crystal & symmetry & functional & result & experiment \\
\hline
B2 LuIr & Pm-3m & B3LYP & spin magnetic moment μ$_{S}$ on the iridium atom 0.20 Bohr magnetons & - \\
K$_{2}$EuGeSe$_{5}$ & P2$_{1}$/c, no. 14 & DFT (LDA) & volume 27 Å3/atom & volume 29.22 Å³/atom (167 K, diffraction) \\